{"compound": "monoclinic WPO₅", "space_group": "C2/c, monoclinic", "system": "N_O (site 1 of 3), substitution level 1/20", "method": "r²SCAN", "lattice constant a [Å]": 7.393, "cell parameter along the b axis [Å]": 7.395, "unit-cell parameter c [Å]": 7.335, "mean dopant–neighbour distance over the 2 closest atoms [Å]": 1.826, "per-atom volume change ΔV/V_0 [%]": -2.902}
{"compound": "rhombohedral Sc₄In₃N₇", "space_group": "R3, rhombohedral", "method": "GGA-PBEsol", "modulus of rigidity (Hill average) [GPa]": 118.8, "Young's modulus (Voigt–Reuss–Hill average) [GPa]": 296.8, "single-crystal elastic constant C11 [GPa]": 368.5, "single-crystal elastic constant C12 [GPa]": 120.0}
{"compound": "tetragonal VMn₂Zn", "space_group": "P4/mmm, tetragonal", "method": "GGA-PBEsol", "remark": "doubtful", "polycrystalline longitudinal sound velocity [km/s]": 6.170, "S-wave velocity of the polycrystalline material [km/s]": 3.470, "Θ_D (elastic) [K]": 501.8}
{"compound": "monoclinic SrCaPtLi", "space_group": "Cm, monoclinic", "method": "r²SCAN-L", "DOS near E_F (about ±0.4 eV) [states/eV per atom]": 0.567}
{"compound": "monoclinic AuInSn", "space_group": "C2/m, monoclinic", "method": "HSE", "DOS near E_F (about ±0.4 eV) [states/eV per atom]": 0.390}
{"compound": "tetragonal Ti₃TaRu₃Co", "space_group": "P4mm, tetragonal", "system": "Va_Ti⁰ (site 1 of 3), 32-atom supercell, elemental reference states", "method": "SevenNet-l3i5 (machine-learned potential)", "ΔE_f [eV]": 2.58}
{"compound": "SrGa2Al", "space_group": "Pnma", "system": "(110) surface, 9.1 Å film", "method": "HSE", "remark": "doubtful: it includes the strain energy of another functional's geometry", "surface formation energy [J/m^2]": 0.91}
{"compound": "In2Ga2AlP4Sb", "space_group": "Pm", "method": "r²SCAN", "formation energy referenced to the R3m phases of In₄AlP₄Sb and Ga₄AlP₄Sb [meV atom⁻¹]": 14.52}
{"compound": "(112̄0)-oriented trigonal BaOsCoO₆ surface", "space_group": "P312, trigonal", "system": "5.1 Å slab", "method": "r²SCAN", "net spin moment [μ_B/atom]": 0.33}
{"compound": "BaPdAgZn", "space_group": "R3m", "system": "(11-20) surface, 6.7 Å film", "method": "OFR2", "DOS near E_F (about ±0.2 eV) [states/eV per atom]": 0.374}
{"compound": "(101̄0)-oriented rhombohedral Pd₂NiAu surface", "space_group": "R3̄m, rhombohedral", "system": "4.0 Å slab", "method": "HSE", "calculated band-gap energy [eV]": 0.00}
{"compound": "triclinic TaTe₄I", "space_group": "P1̄, triclinic", "system": "2D sheet, N = 2 layers", "method": "r²SCAN+rVV10", "calculated band-gap energy [eV]": 0.64}
{"compound": "monoclinic TaSnSe₄", "space_group": "C2/m, monoclinic", "method": "rVV10", "B_0 [GPa]": 36}
{"compound": "FrCuAs", "space_group": "C2/m", "system": "(010) surface, 4.1 Å film", "method": "PET-MAD-S 1.6 (machine-learned potential)", "surface formation energy [J/m^2]": 0.62}
{"compound": "orthorhombic MnCoGe", "space_group": "Pnma, orthorhombic", "method": "PBEsol+SOC", "DOS near E_F (about ±0.4 eV) [states/eV per atom]": 0.645, "largest atomic spin magnetic moment [μ_B]": 2.987, "magnitude of the largest atomic orbital magnetic moment [μ_B]": 0.041, "observed": "ordered moment = 3.54 μB (for Mn, 1.2 K, neutron powder diffraction)"}
{"compound": "(010)-oriented monoclinic Ba₂GeNAs surface", "space_group": "P2₁/m, monoclinic", "system": "4.2 Å slab", "method": "GGA-PBEsol", "surface formation energy [J/m^2]": 0.44}
{"compound": "(101̄0)-oriented hexagonal Zr₃Co₂PdAl₃ surface", "space_group": "P6̄2m, hexagonal", "system": "18.0 Å slab", "method": "GGA-PBEsol", "surface formation energy [J/m^2]": 2.32}
{"compound": "MnAu12Ag3", "space_group": "P4/mmm", "method": "vdW-DF2", "remark": "doubtful", "DOS near E_F (about ±0.4 eV) [states/eV per atom]": 0.339}
{"compound": "RbLiZnSe2", "space_group": "I-4m2", "system": "neutral Zn-on-Li antisite, 25-atom cell", "method": "r²SCAN", "calculated largest spacing between adjacent energy levels near the Fermi level [eV]": 2.446, "calculated energy separation between the highest filled and lowest empty states [eV]": 0.000}
{"compound": "(112̄0)-oriented C40 TaSi₂ surface", "space_group": "P6₄22, hexagonal", "system": "3.2 Å slab", "method": "DFT-LDA", "vacuum work function [eV]": 4.55, "observed": "TaSi2 (P6222): work function = 4.71 eV (298 K)"}
{"compound": "(010)-oriented orthorhombic Ta₅Mo surface", "space_group": "Cmmm, orthorhombic", "system": "13.8 Å slab", "method": "GGA-PBEsol", "DOS near E_F (about ±0.2 eV) [states/eV per atom]": 1.188}
{"compound": "(112̄0)-oriented rhombohedral Sr₂P surface", "space_group": "R3̄m, rhombohedral", "system": "4.5 Å slab", "method": "HSE", "remark": "doubtful: it includes the strain energy of another functional's geometry", "surface formation energy [J/m^2]": 0.55}
{"compound": "2H-TaS₂", "space_group": "P6₃/mmc, hexagonal", "system": "I_S, substitution level 1/16", "method": "r²SCAN+D3(BJ)", "remark": "doubtful: the cells may differ in a second way, such as a distortion that only some of them made, so their differences needn't come from the stated change", "DOS near E_F (about ±0.4 eV) [states/eV per atom]": 0.464}
{"compound": "Sc5Ru4Rh", "space_group": "P4/mmm", "system": "(110) surface, 6.7 Å film", "method": "HSE", "DOS near E_F (about ±0.2 eV) [states/eV per atom]": 0.679}